DFT-r2SCAN predicts that MoTa<sub>3</sub>B<sub>4</sub> [Pmm2] has a V/N of 11.0 Å³ per atom. DFT-r2SCAN gives BeSiO<sub>3</sub> [Cmme] a V/N of 11.5 Å³ per atom. DFT-PBE gives Co<sub>4</sub>Ca [I4/mmm] a V/N of 15.1 Å³ per atom. DFT-PBE predicts that TlNaK<sub>2</sub>As<sub>2</sub> [Ibam] has a V/N of 31.2 Å³ per atom. DFT-r2SCAN predicts that NaKSe [Pnma] has a V/N of 27.9 Å³ per atom. Experiment gives it a volume of 28.00 Å³/atom (diffraction). r²SCAN0 gives rocksalt NaCl [Fm-3m] a V/N of 21.9 Å³ per atom. As measured, NaCl (Fm-3m) has a volume of 22.19 Å³/atom (diffraction). DFT-HSE06 gives Rb2NiF5 [P4/mmm] a V/N of 18.7 Å³ per atom. r²SCAN+rVV10 predicts that HgPdF4 [I4/mcm] has a V/N of 13.6 Å³ per atom.